1. MoReS4 [Cm], +0.5% biaxial strain in the (100) plane: PBE+D3(BJ) near-Fermi-level density of states (DOS, window half-width ≈ 0.2 eV) 0.462 states/eV per atom, energy difference ΔE with respect to the unstrained lattice 0.493 meV atom⁻¹, mean in-plane stress σ$_∥$ (positive = tensile) 0.926 GPa
2. LaRhGe$_3$ [I4mm, No. 107], biaxially strained by -3% in the (110) plane: PBEsol volume per atom 19 Å³ per atom
3. Ge$_3$As$_4$ [P6$_3$/m, No. 176]: PBEsol (remark: doubtful) near-Fermi-level density of states (DOS, window half-width ≈ 0.4 eV) 0.271 states/eV per atom
4. Sc$_5$In$_2$N$_7$ [C2/m, No. 12], biaxially strained by -0.75% in the (001) plane: r2SCAN volume per atom 12 Å³ per atom
5. Fe<sub>4</sub>NiMgO<sub>8</sub> [R3m], (0001) in-plane biaxial strain of -2.4%: BLYP (remark: not the ground state) net magnetization 1.2 μB/atom [experimental value: Fe4NiMgO8 (alloy, Fd-3m): saturation moment per atom = 0.2132 μB (nanostructure, 5 K, SQUID saturation magnetization)]
6. Ga2AlAs3 [P3m1], -0.8% biaxial strain in the (10-10) plane: PBE (remark: without LO-TO splitting) highest phonon wavenumber at q = 0 (without LO–TO splitting) 360 cm-1
7. ordered Ge$_{0.125}$Si$_{0.875}$ [P3m1, No. 156]: PBEsol volume per atom 20 Å³ per atom
8. CoPtSi$_2$ [P2$_1$, No. 4]: PBE distance from platinum to the closest atom in its first coordination shell 2.437 Å, distance from Pt to its farthest first-shell neighbor 2.961 Å